{"formula": "D022 NbAl3", "sg": "I4/mmm", "xc": "WC", "mean atomic volume [Å³/atom]": 15.7}
{"formula": "orthorhombic MnAl6", "case": "uniaxial [001] strain of -2.25%", "xc": "TM", "calculated electronic band gap [eV]": 0.00, "expt.": "unstrained MnAl6 (Cmcm): band gap = 0 eV (metallic, no gap)"}
{"formula": "Ni2In-type Cu2In", "xc": "MS-PBEl", "mean atomic volume [Å³/atom]": 14.8}
{"formula": "Mo3 S4 Se2 Te2 W1", "sg": "P3m1", "case": "ordered P3m1 structure with 8% unlike-atom pairs", "xc": "r²SCAN+rVV10", "calculated electronic band gap [eV]": 0.00}
{"formula": "Al4 Ir1 Rh3", "sg": "P4/mmm", "xc": "WC", "N(E) within ~0.2 eV of EF [states/eV per atom]": 0.303}
{"formula": "As2 Na2 Th1", "sg": "P-3m1", "xc": "DFT-r2SCAN", "remark": "doubtful", "hole effective mass mh* harmonically averaged over directions [m₀]": 1.000}
{"formula": "CoTi2O4", "sg": "Fd-3m", "xc": "DFT-r2SCAN", "remark": "doubtful", "density [g/cc]": 4.798, "average nearest-neighbour interatomic distance [Å]": 1.983, "lattice parameter a [Å]": 8.460, "average distance from the Co site to its 4 nearest neighbors [Å]": 1.958}
{"formula": "LiCaH3", "sg": "Pm-3m", "xc": "PET-OMat-S+D3(BJ) (machine-learned potential)", "isotropic shear modulus μ (Hill approximation) [GPa]": 61.04, "VRH-averaged elastic modulus E [GPa]": 131.6, "elastic stiffness constant C11 [GPa]": 139.3, "elastic stiffness constant C12 [GPa]": 8.19, "elastic stiffness constant C44 [GPa]": 58.21, "Poisson's ratio (Hill)": 0.077}
{"formula": "monoclinic lanthanum orthoniobate", "case": "[100]–[010] shear strain: +1.5%", "xc": "r²SCAN+D3(BJ)-ATM+SOC", "effective mass of electrons [m₀]": 1.29}
{"formula": "Bi2 O2 Se3 Sr2", "sg": "C2/m", "xc": "DFT-PBEsol", "hole effective mass mh* harmonically averaged over directions [m₀]": 0.392}
{"formula": "Ca5 P8", "sg": "C2/m", "case": "+2% (001) biaxial strain", "xc": "DFT-HSE06", "calculated minimum direct band gap [eV]": 2.027, "hole effective mass mh* harmonically averaged over directions [m₀]": 0.745, "strain energy per atom [meV per atom]": 6.456, "half-trace of the in-plane stress tensor (compression negative) [GPa]": 2.317}
{"formula": "Ge4 Ru1", "sg": "P3_121", "xc": "DFT-PBEsol", "elastic stiffness constant C33 [GPa]": 209.5, "elastic stiffness constant C44 [GPa]": 57.57, "Poisson's ratio (Hill)": 0.340, "longitudinal acoustic velocity (polycrystalline average) [km s⁻¹]": 4.688, "polycrystalline transverse sound velocity [km s⁻¹]": 2.309, "Debye temperature from elastic constants [K]": 299.5}
{"formula": "Hg5 Se4 Te1", "sg": "R3m", "case": "-3% (0001) biaxial strain", "xc": "DFT-r2SCAN", "ε⊥ (normal to the (0001) plane) [%]": 2.789}
{"formula": "Au2 Co1 Sn1", "sg": "F-43m", "xc": "optB88-vdW+SOC", "net spin moment [μ_B/atom]": 0.27}
{"formula": "Sb2 Sc2 Se3 Te3", "sg": "R3m", "xc": "rev-vdW-DF2", "remark": "doubtful: the gap is so narrow that the bands may be inverted", "effective mass of electrons [m₀]": 0.66}
{"formula": "B1 Co1 Mg1 Ni2", "sg": "P4/mmm", "xc": "DFT (LDA)", "mean atomic volume [Å³/atom]": 10.6}
{"formula": "Fe2AgGa3", "sg": "P4/mmm", "case": "spins alternating (110) planes", "xc": "EV93", "net spin moment [μ_B/atom]": 0.00}
{"formula": "Fe13Ge3", "sg": "Pm-3m", "case": "+0.75% uniaxial strain along [110]", "xc": "DFT-HSE06", "N(E) within ~0.4 eV of EF [states/eV per atom]": 0.326, "electron spin polarization in an energy window around EF [%]": -28.49, "largest atomic spin magnetic moment [Bohr magnetons]": 3.087}
{"formula": "As1 Rh4 Sb3 Ti4", "sg": "P-43m", "xc": "SOGGA", "remark": "without LO-TO splitting", "highest optical phonon frequency at Γ [cm^-1]": 280}
{"formula": "Cr1 F4 Pb1", "sg": "C2/m", "xc": "DFT-HSE06", "hole effective mass mh* harmonically averaged over directions [m₀]": 4.375, "largest atomic spin magnetic moment [Bohr magnetons]": 3.715}
{"formula": "Br2 Fe2 O4 Sr3", "sg": "I4/mmm", "case": "fixed Sr3Fe2O4Cl2 cell", "xc": "PET-OMat-S (machine-learned potential)", "isotropic shear modulus μ (Hill approximation) [GPa]": 42.10, "VRH-averaged elastic modulus E [GPa]": 106.9, "elastic stiffness constant C11 [GPa]": 158.5, "elastic stiffness constant C12 [GPa]": 93.72, "elastic stiffness constant C13 [GPa]": 38.04, "elastic stiffness constant C33 [GPa]": 91.52}
{"formula": "Co3 Ni2", "sg": "R-3m", "xc": "DFT-HSE06", "formation enthalpy [eV per atom]": -0.09}
{"formula": "Mo1 S6 Sn1 V1", "sg": "P3m1", "case": "pressurized to 1 GPa", "xc": "TASK", "N(E) within ~0.2 eV of EF [states/eV per atom]": 0.263, "electron spin polarization in an energy window around EF [%]": 53.03, "largest atomic spin magnetic moment [Bohr magnetons]": 1.470}
{"formula": "ZnSnGePAs", "sg": "P1", "case": "+1% biaxial strain in the (001) plane", "xc": "DFT-r2SCAN", "maximum first-shell Sn–neighbour separation r_max [Å]": 2.696, "ε⊥ (normal to the (001) plane) [%]": -0.485}
{"formula": "Au1 Nb3", "sg": "Pm-3n", "case": "-3% (111) biaxial strain", "xc": "DFT-r2SCAN", "lattice parameter a [Å]": 5.183, "density [g/cc]": 11.38, "average nearest-neighbour interatomic distance [Å]": 2.662, "smallest first-neighbour distance of niobium [Å]": 2.593, "maximum first-shell Nb–neighbour separation r_max [Å]": 3.322, "ε⊥ (normal to the (111) plane) [%]": 4.069, "expt.": "unstrained Au1 Nb3 (Pm-3n): a = 5.2 Å (experimental value quoted from earlier compilations)"}
{"formula": "Ba3Cu6SiGe2", "sg": "C2/c", "xc": "PET-OMAD-S (machine-learned potential)", "B0 [GPa]": 55}
{"formula": "Ag1 Al1 Co1 Ta1", "sg": "F-43m", "xc": "MACE-MPA-0 (machine-learned potential)", "formation enthalpy [eV per atom]": 0.04}
{"formula": "Fe4 Ir1 Ti1", "sg": "F-43m", "case": "uniaxial [001] strain of +1.2%", "xc": "DFT-PBEsol", "N(E) within ~0.2 eV of EF [states/eV per atom]": 1.210, "electron spin polarization in an energy window around EF [%]": -14.28, "largest atomic spin magnetic moment [Bohr magnetons]": 1.706, "MCA energy (positive for easy-axis anisotropy) [meV per atom]": -0.027, "MAE per unit volume (positive for easy-axis anisotropy) [MJ/m³]": -0.369, "orbital moment of the most magnetic element [Bohr magnetons]": 0.084}
{"formula": "Mo3 Ti4", "sg": "I4/mmm", "xc": "DFT-PBEsol", "N(E) within ~0.2 eV of EF [states/eV per atom]": 1.452}
{"formula": "cubic cadmium monosulfide", "sg": "F-43m", "xc": "DFT-HSE06", "hole effective mass mh* harmonically averaged over directions [m₀]": 0.369, "expt.": "CdS (phase not stated): hole mass = 0.8 m_e (weighted average)"}
{"formula": "Al2 C6 Cl10 N2 S4", "sg": "P-1", "case": "pressurized to 1 GPa", "xc": "GLLB-SC", "remark": "doubtful", "effective mass of electrons [m₀]": 2.38}
{"formula": "Cr1 O4 Sc1", "sg": "Cmcm", "xc": "LAK", "N(E) within ~0.4 eV of EF [states/eV per atom]": 0.356, "electron spin polarization in an energy window around EF [%]": 100, "largest atomic spin magnetic moment [Bohr magnetons]": 1.096}